TiAgCu₄ (F4̄3m, no. 216), neutral v_Cu defect, 24-atom supercell, referenced to the pure elements by r2SCAN+SOC => formation enthalpy 0.99 eV
FeCo₃Pt₄Ni₆ (Pm, no. 6) by MACE-MPA-0 (machine-learned potential) => isotropic aggregate V_S 2.674 km s⁻¹, Debye temperature Θ_D from the average sound velocity 380.7 K
TeAsI (C2/m), Sb substituting for As, 1 in 12 by r2SCAN+D3(BJ) => energy of substitution -0.38 eV
Sn₂Si₃ (I4̄m2, no. 119) by r²SCAN => calculated widest band gap in the vicinity of the Fermi level 0.212 eV, calculated occupied-unoccupied gap 0.212 eV
SnPt₃Se₈ (P3̄m1, no. 164), P_Se defect (site 1 of 4), 1/32 substitution by r2SCAN+SOC => electronic density of states near the Fermi level (within about 0.4 eV) 0.142 states/eV per atom
MgCd₃Po₄ (I4̄2m, no. 121), In_Mg defect, 1/4 substitution by r²SCAN (remark: doubtful) => energy of substitution 1.24 eV
Pt₅Se₈Te₂ (P3m1, no. 156) by LDA => electronic density of states near the Fermi level (within about 0.4 eV) 0.335 states/eV per atom
MgNiO₃(0001) (R3̄, no. 148), 9.0-Å-thick slab by HSE => calculated E_gap 3.31 eV
NdRh₂P₂ (P4/nmm, no. 129) by mBEEF (remark: doubtful: the cell isn't fully relaxed) => V/N 16.2 A^3/atom
RbSnCl3 (P21/m) by r²SCAN => calculated direct band gap 3.453 eV
Bi₃Sb₃S₄Te₅ (P1, no. 1), Pb_Bi defect (next to 3 S and 3 Te), 1/6 substitution by PET-OMat-S+D3(BJ) (machine-learned potential) => energy of substitution -0.15 eV
CsZnAs (P6̄m2, no. 187) by GGA-PBEsol => V/N 29.7 A^3/atom
Na₃Sr₂CaSb₂Bi(010) (Amm2, no. 38), 13.9-Å-thick slab by GGA-PBEsol => average nearest-neighbor distance 3.131 angstrom, film thickness t from the outermost nuclear positions 12.46 angstrom, minimum interatomic distance 2.976 angstrom
Mg2ZnO3 (Cmmm), (010) surface, 6.4 Å film by rigid-ion Morse (force field) => surface energy γ 1.07 J/m2
AgInTe₂ (silver indium telluride) (P2₁, no. 4) by r2SCAN+rVV10 (remark: doubtful: it includes the strain energy of another functional's geometry) => heat of formation -0.29 eV per atom; vs expt.: AgInTe2 (I-42d): formation enthalpy -115.1 kJ/mol, or -0.2982 eV/atom (powder, 298 K, solid-state EMF at 420-489 K)
SrGaSi (I41md), neutral Sr vacancy, 30-atom cell by r2SCAN+D3(BJ)-ATM => electronic density of states near the Fermi level (within about 0.4 eV) 0.336 states/eV per atom